Simulation summary

We ran DFT-r2SCAN on W5Re2C7 [C2] and found that its calculated band gap is 0.0 eV.
When ordered Hg0.2Zn0.8Te [R3m] is calculated with an optimally tuned hybrid with spin-orbit coupling, the calculated band gap is 1.2 eV.
We ran DFT-r2SCAN on Au2W2C [R-3m] and found that its calculated band gap is 0.0 eV.
When KMg3PdAs3O12 [C2/c] is calculated with DFT-HSE06, the calculated band gap is 3.2 eV.
When ZrSr3Si2O9 [P2_1/c] is calculated with DFT-r2SCAN, the calculated band gap is 5.3 eV.
When AlVP4O14 [P-1] is calculated with r2SCAN+rVV10, the calculated band gap is 1.7 eV.
We ran DFT-HSE06 on AlCd2LiS4 [P2_1] and found that its calculated band gap is 3.0 eV.
In the lab, CaBa2B6O12 (R-3) shows an optical gap of 6.97 eV (single crystal, UV transmission cutoff). We ran DFT-HSE06 on CaBa2B6O12 [R-3] and found that its calculated band gap is 6.8 eV.
When Lu3Ba4NaH6O6 [R-3] is calculated with DD-RSH-CAM with spin-orbit coupling, the calculated band gap is 6.2 eV.
When Ga2Cd3S6 [Fdd2] is calculated with DFT-HSE06, the calculated band gap is 2.6 eV.
Experiment gives In0.25Ga0.75Sb (alloy, F-43m) a band gap of 0.5 eV (polycrystal, 300 K, electrical and optical). When ordered In0.25Ga0.75Sb [P-43m] is calculated with HSE06 with spin-orbit coupling, the calculated band gap is 0.3 eV.
We ran DFT-r2SCAN on Hf3Mg2Li2N6 [P3m1] and found that its calculated band gap is 0.3 eV.